crystal & space group & case & functional & remark & result & observed \\
\hline
Hf3Si4C7 & No. 160 & - & SevenNet-0 (machine-learned potential) & - & frequency of the lowest Γ-point optical mode (negative values denote imaginary frequencies) 32.56 cm^-1 & - \\
TeBr3 & No. 8 & pressure: 2 GPa & HSE06+D3 & without LO-TO splitting & highest phonon wavenumber at q = 0 (without LO–TO splitting) 241 cm^-1 & - \\
cotunnite HfO2 & No. 62 & biaxially strained by -2.4% in the (001) plane & r²SCAN+SOC & - & mean atomic volume 9.6 A^3/atom & unstrained HfO2 (P21/c): volume 11.53 Å³/atom (diffraction) \\
NbZrCGe & No. 187 & - & HSE06 & - & mean atomic volume 15.1 A^3/atom & - \\
NbRuCu & No. 194 & - & MACE-MPA-0 (machine-learned potential) & - & G_Hill 60.32 GPa; modulus of elasticity (Hill average) 166.6 GPa; elastic tensor component C11 340.9 GPa; elastic tensor component C12 215.5 GPa; elastic tensor component C13 131.7 GPa; elastic tensor component C33 455.3 GPa & - \\
HfNiCuIn & No. 216 & biaxially strained by -3% in the (001) plane & r2SCAN & without LO-TO splitting & highest phonon wavenumber at q = 0 (without LO–TO splitting) 194 cm^-1 & - \\
CuSiPS & R3m & - & WC & doubtful: the gap is so narrow that the bands may be crossed or inverted & calculated band gap E_g 0.11 eV & - \\
CaPd2Al & Pmmn & - & PET-OMat-S (machine-learned potential) & - & frequency of the lowest Γ-point optical mode (negative values denote imaginary frequencies) 71.46 cm^-1 & - \\